Computed values

Within r²SCAN, La2AgRuO6 in P21/c is found to have an E_form of -2.34 eV per atom.

Within HSE, Br4K2Mg in Cmmm, orthorhombic is found to have a calculated minimum direct energy gap of 5.15 eV.

CoFO3Sr2 in Fmm2, orthorhombic was studied in r2SCAN+U+rVV10, where its calculated minimum direct energy gap equals 0.99 eV.

high-pressure delta-divanadium pentoxide was studied in r2SCAN+rVV10, where its mean atomic volume equals 10.1 Å³/atom. Experimentally, V2O5 (Pmmn) has a volume of 12.91 Å³/atom (diffraction).

Cr2S3 in R-3c was studied in HSE, where its calculated minimum direct energy gap equals 1.60 eV and its ρ equals 3.89 g/cc. Experimentally, Cr2S3 (R-3) has a band gap of 0.98 eV (powder, UV-Vis absorption). Experimentally, Cr2S3 (rhombohedral, R-3) has a density of 3.77 g/cm³.

B2BeC4 in Cm, monoclinic was studied in r²SCAN, where its calculated band-gap energy equals 0.17 eV.

Ca2CuN2Ni in P4_2/mnm, tetragonal (double counting: following, kelvin: 600) was studied in PBEsol+DMFT at 600 K, where its spectral weight on magnetic ions normalised to the total at the poorer edge of the DMFT energy gap, assigned 0 if there is no gap or a broad band sets it equals 48 %.

Ir3MgNp2 in P6_3/mmc, hexagonal was studied in r²SCAN, where its E_form equals -0.65 eV per atom.

Within r2SCAN+rVV10, Bi3K4Se10Sr3 in C2/m, monoclinic is found to have a magnetic moment per atom of 0.00 μ_B/atom.

PaBr4 in I41/amd was studied in r²SCAN, where its rigidity modulus equals 17.3 GPa and its E equals 44 GPa.

CdLa2Sn2 in P4/m, tetragonal was studied in GGA-PBEsol, where its ρ equals 7.26 g/cc and its density of states at the Fermi energy equals 0.49 per eV per atom.

Be3Nb2S6 in Pm, monoclinic was studied in r²SCAN, where its ρ equals 3.81 g/cc, its energy above the convex hull of competing phases equals 88 meV/atom and its cohesive energy equals 5.01 eV per atom.